Simulation summary

Ag3PSe4 (#31), indium incorporated on the silver sublattice (site 2 of 2), 1 in every 12 substituted by HSE06 -> calculated maximum gap around the Fermi energy 1.374 eV, calculated energy gap between occupied and unoccupied states 1.374 eV
In2PtSc (#63), (001) surface, slab thickness = 15.1 Å by HSEsol -> WF 4.07 eV
CuLaO3 (#167), lutetium incorporated on the lanthanum sublattice, 1 in every 8 substituted by HSE06 (remark: doubtful: it includes the strain energy of another functional's geometry) -> substitution energy E_sub 0.67 eV
SnV8 (#139), (101) surface, slab thickness = 5.8 Å by r2SCAN -> surface energy γ 2.38 J/m^2
NbHf6C4N3 (#8) by r2SCAN -> a 5.624 angstrom, cell length b 3.247 angstrom, c 18.50 angstrom
HfV2MgO6 (#146), neutral vacant oxygen site (site 1 of 2), 40-atom cell, μi = μi(pure element) by r2SCAN+D3(BJ)-ATM -> energy of formation 6.48 eV
Al5RhLa (#123), neutral lanthanum-on-rhodium antisite, 28-atom host supercell by HSE06 (remark: doubtful: a label or description may not fit the structure that was computed) -> mean density of states in a window of roughly ±0.4 eV centred on EF 0.366 states/eV per atom
Al2LaBaGe2 (#164), (11-20) surface, slab thickness = 6.4 Å by r2SCAN+SOC (remark: doubtful: it includes the strain energy of another functional's geometry) -> surface energy γ 0.91 J/m^2
ZrHf3S7Se (#6), platinum incorporated on the hafnium sublattice (site 2 of 3), 1 in every 6 substituted by r2SCAN+D3(BJ) -> substitution energy E_sub 5.17 eV
AlCo4Mn3 (#139) by PBEsol -> mean density of states in a window of roughly ±0.4 eV centred on EF 0.675 states/eV per atom, spin polarisation in the vicinity of the Fermi level 77.77 %, highest spin magnetic moment among all atomic sites 2.789 μB
BiY4La4Sb3 (#107) by r2SCAN -> average volume per atom 31.8 Å³/atom
AlMnScS4 (#74), neutral scandium-on-manganese antisite, 28-atom host supercell by SCAN+rVV10 (remark: doubtful: the moment doesn't fit the electron count, so bands are partly filled on this k-mesh) -> net spin magnetic moment per cell 4.801 μB, highest spin magnetic moment among all atomic sites 4.378 μB
InGa5P4As2 (Cm), neutral Ga vacancy (site 3 of 5), 36-atom cell by LDA (remark: doubtful) -> net spin magnetic moment per cell 0.284 μB, highest spin magnetic moment among all atomic sites 0.048 μB
InAu5Pd6 (#71) by PET-OMat-S (machine-learned potential) -> formation energy -0.23 eV atom⁻¹
Ti2MgC (#166), (11-20) surface, slab thickness = 7.7 Å by HSE06 -> mean density of states in a window of roughly ±0.2 eV centred on EF 0.653 states/eV per atom
NaRb2As (#63) by HSEsol -> calculated band gap 0.62 eV
Mo3VN4 (#187) by r2SCAN -> mean density of states in a window of roughly ±0.4 eV centred on EF 0.353 states/eV per atom
RuSrSb2 (#129), (100) surface, slab thickness = 10.9 Å by v2-sregTM -> WF 4.00 eV
CuNiPd6 (#12), neutral palladium-on-copper antisite, 32-atom host supercell by PBEsol -> mean density of states in a window of roughly ±0.4 eV centred on EF 1.473 states/eV per atom, spin polarisation in the vicinity of the Fermi level -26.96 %, net spin magnetic moment per cell 9.12 μB, highest spin magnetic moment among all atomic sites 0.907 μB
MoSrO4 (#14), (001) surface, slab thickness = 3.5 Å by HSE06 -> calculated smallest direct gap 6.010 eV
InAgSeTe (#9), (010) surface, slab thickness = 13.3 Å by TASK -> CBM depth below vacuum 3.88 eV
Ni4PdCoPt2Si4 (#107) by PET-OMat-S (machine-learned potential) -> formation energy -0.59 eV atom⁻¹
Al12V (#204) by PET-OMat-S (machine-learned potential) -> lowest optical-branch frequency at the BZ center (negative for an imaginary mode) 146.1 cm-1
Ru6Hf2B (#225) by optB86b-vdW -> mean density of states in a window of roughly ±0.4 eV centred on EF 1.134 states/eV per atom
SrIrCoSi2 (I-4m2), (100) surface, 6.0 Å film by PBEsol+DMFT -> largest persistent d-electron local moment in the paramagnet 0.368 μB, maximum equal-time d-shell moment 1.417 μB, ratio of the quasiparticle effective mass to the band mass 1.284
Ag2MgGeSe4 (#82) by PET-OMat-S (machine-learned potential) -> G_VRH 14.62 GPa, Young's modulus E in the Hill approximation 39.59 GPa, stiffness matrix element C11 58.84 GPa, stiffness matrix element C12 40.92 GPa, stiffness matrix element C13 38.50 GPa, stiffness matrix element C33 55.16 GPa
Si6C (#160), aluminum incorporated on the carbon sublattice (site 1 of 2), 1 in every 8 substituted by PBEsol -> substitution energy E_sub -0.91 eV
Ag8LaTe6 (#148), (10-11) surface, slab thickness = 12.6 Å by HSE06 -> mean density of states in a window of roughly ±0.2 eV centred on EF 0.291 states/eV per atom
Mg14SiSb (#187), neutral vacant magnesium site (next to 12 Mg), 32-atom host supercell by r2SCAN -> mean outward displacement of first-shell atoms from the defect site -0.024 angstrom, largest displacement of a host atom 0.135 angstrom
BiSnAuPd (#156), neutral palladium-on-gold antisite, 36-atom cell, μi = μi(pure element) by MACE-MPA-0 (machine-learned potential) -> energy of formation -0.44 eV
barytocalcite CaBaC2O6 by r2SCAN -> a 6.541 angstrom, cell length b 5.248 angstrom, c 8.092 angstrom, D_calc 3.703 g/cm³, mean nearest-neighbor separation 1.532 angstrom, lattice angle β of the conventional cell 106.2 degrees; vs experiment: a = 6.55, b = 5.244, c = 8.109 Å (barytocalcite, monoclinic, single crystal, 293 K, single-crystal XRD, on the paper's own axes), density = 3.71 g/cm³ (barytocalcite)
NbTaY2N4O2 (#6) by HSE06 (remark: doubtful) -> CBM effective mass 1.08 mₑ